First-principles data

In the lab, HfCoGa2 (I4mm) shows a volume of 15.17 Å³/atom (diffraction). We ran PET-OMat-S (machine-learned potential) on orthorhombic Hf-Co-Ga compound HfCoGa2 [No. 63] and found that its volume per atom is 15.3 Å^3/atom.

We ran r²SCAN on orthorhombic ZnPb3SSe3 [No. 38] (external pressure of 1.5 GPa) and found that its volume per atom is 26.9 Å^3/atom.

When triclinic Ga3AlTeSeS2 [No. 1] is calculated with r²SCAN+D3(BJ), the volume per atom is 24.5 Å^3/atom.

When cubic Np-Al compound NpAl3 [No. 221] (+1.5% uniaxial strain parallel to [110]) is calculated with SevenNet-0 (machine-learned potential) (remark: not the ground state), the volume per atom is 19.3 Å^3/atom.

When K2BaTa2O7 [I4/mmm] is calculated with SevenNet-0 (machine-learned potential), the volume per atom is 15.2 Å^3/atom.

We ran BEEF-vdW on La6Sn3O2 [I4/mmm] (+0.8% biaxial strain in the (001) plane) and found that its volume per atom is 30.0 Å^3/atom.

We ran r²SCAN+D3(BJ) on monoclinic titanium platinum oxide (TiPtO4) [No. 10] and found that its volume per atom is 10.7 Å^3/atom.

When tetragonal gadolinium nickel oxide (GdNiO2) [No. 123] is calculated with r²SCAN, the volume per atom is 11.9 Å^3/atom.

When tetragonal Sr2TeSe2 [No. 139] is calculated with MACE-MPA-0 (machine-learned potential), the volume per atom is 31.4 Å^3/atom.

We ran rVV10 on orthorhombic SiI3F [No. 62] (external pressure of 4.5 GPa) and found that its volume per atom is 29.2 Å^3/atom.

When orthorhombic Fe-Pd-Au compound FePd3Au [No. 63] is calculated with HISS, the volume per atom is 15.5 Å^3/atom.

When orthorhombic Y-Ir-Sn compound Y3Ir3Sn [No. 63] is calculated with r²SCAN, the volume per atom is 21.6 Å^3/atom.

When C4H8N2O2Se [P-1] is calculated with rVV10, the volume per atom is 9.6 Å^3/atom.

When tetragonal BaNaTeF [No. 129] is calculated with r²SCAN, the volume per atom is 27.6 Å^3/atom.

We ran PET-MAD-S 1.6 (machine-learned potential) on tetragonal copper zinc oxide (Cu2ZnO4) [No. 88] (+1.2% (001) biaxial strain) and found that its volume per atom is 9.8 Å^3/atom.

When tetragonal W-Pt-Cd compound WPt2Cd [No. 123] is calculated with HISS, the volume per atom is 15.9 Å^3/atom.